We ran PET-OMAD-S+D3(BJ) (machine-learned potential) on Al3Ga3As4Bi2 (Cm) (remark: without LO-TO splitting) and found that its ω_max(Γ) is 354 cm^-1. When monoclinic HfO2 (P21/c) (+4.5% biaxial strain in the (001) plane, other dimensions held) is calculated with DFT (PBEsol) (remark: doubtful), the harmonic mean of the directional hole effective masses is 2.401 m_0. We ran HSE06@PBE on beryllium chloride (BeCl2) (P-3m1) (uniaxial strain ∥ [1-100]: -0.8%) and found that its calculated minimum vertical band gap is 7.688 eV. We ran DFT (PBEsol) on strontium hexaboride (SrB6) (Pm-3m) (uniaxially strained by -2.4% along [110], zero transverse strain) and found that its E_strained − E_unstrained is 5.849 meV atom⁻¹ and its stress along the uniaxial loading direction (positive for tension) is -7.479 GPa. When CdSb2 (P2_1/m) is calculated with DFT (PBE) (remark: doubtful), the density of states within about 0.2 eV of the Fermi energy is 0.386 states/eV per atom. When aluminum oxide (Al2O3) (Pnnm) is calculated with DFT (PBEsol), the volume is 14 Å³/atom. As measured, Al2O3 (R-3c) has a volume of 8.47 Å³/atom (diffraction). When ZnCdMg2S4 (Pm) is calculated with DFT (PBEsol), the electron effective mass m* is 0.19 m_0. We ran WC on ordered Si0.75Ge0.25O2 (C2) (+1.12% [010]/[001] shear strain) and found that its calculated band gap is 4.8 eV.